Computed values

| Formula | Space group | System | Method | Remark | Result | experiment |
|---|---|---|---|---|---|---|
| W₃Mo₂ | R3̄m | (0001) facet, 13.6 Å film | DFT (LDA) | - | WF 4.47 eV | - |
| Mg₆PtGa₂ | P6̄2m | (101̄0) facet, 13.4 Å film | DFT (PBEsol) | - | γ_surf 0.89 J/m² | - |
| PuRh₃ | Pm3̄m | - | DFT (r2SCAN) | - | mean atomic volume 15.6 Å^3/atom | volume = 16.51 Å³/atom (diffraction) |
| Ni₃Au | I4/mmm | lithium atom occupying a nickel lattice site (site 1 of 2), 6.67% Li | DFT (PBEsol) | - | mean density of states in a window of roughly ±0.4 eV centred on EF 1.412 states/eV per atom; spin polarization near EF -53.32 %; maximum atom-resolved spin moment 0.519 μB | - |
| Rb2TiF5 | Immm | (010) surface, 6.3 Å film | DFT (r2SCAN) | - | γ_surf 0.47 J/m² | - |
| LuScS₂Br₂ | - | selenium atom occupying a bromine lattice site (next to 2 Lu) in a sheet, 1 in 12 | DFT (r2SCAN) | - | total magnetization of the cell 1 μB; maximum atom-resolved spin moment 0.673 μB | - |
| Ag₅Cu₂ | C2/m | - | hybrid DFT (HSE06) | - | mean density of states in a window of roughly ±0.4 eV centred on EF 0.241 states/eV per atom | - |
| Y₂Ni₄CuAs₃ | P4̄m2 | neutral nickel antisite on the arsenic site (5-fold site), 30-atom cell | r²SCAN+rVV10 | doubtful: the average over energy may be far from the value at the Fermi level itself, and can even change the other way | mean density of states in a window of roughly ±0.4 eV centred on EF 0.606 states/eV per atom | - |
| BaMgAgGa | R3m | (11-20) surface, 4.7 Å film | DFT (PBEsol) | - | γ_surf 0.68 J/m² | - |
| Ti₄GeN₂ | Cmcm | tin atom occupying a titanium lattice site (14-fold site), 1 in 24 | PET-OMat-S (machine-learned potential) | - | substitution energy 3.56 eV | - |
| Ru3CuAl2 | P-3m1 | (11-20) surface, 4.2 Å film | SevenNet-0 (machine-learned potential) | - | γ_surf 1.64 J/m² | - |
| As₃Se₂ | R3̄m | - | HSE06+D3(BJ) | - | mean density of states in a window of roughly ±0.4 eV centred on EF 0.355 states/eV per atom | - |
| TiTaSn | I4/mmm | - | r²SCAN+SOC | doubtful: it includes the strain energy of another functional's geometry | E_f -0.23 eV per atom | - |
| SnPt₃S₃Se₅ | Pm | neutral vacancy on the platinum sublattice (next to 1 S and 5 Se), 24-atom cell, from the pure elements | HSE06+D3(BJ) | doubtful: it includes the strain energy of another functional's geometry | E_f 4.08 eV | - |
| Ta2VPd9 | P4/mmm | neutral N interstitial, 24-atom cell | DFT (r2SCAN) | not the ground state; doubtful: the average over energy may be far from the value at the Fermi level itself, and can even change the other way | mean density of states in a window of roughly ±0.4 eV centred on EF 0.559 states/eV per atom | - |
| Ti₂Al | P6̄2m | (101̄0) facet, 17.3 Å film | DFT (LDA) | doubtful: it includes the strain energy of another functional's geometry | γ_surf 2.03 J/m² | - |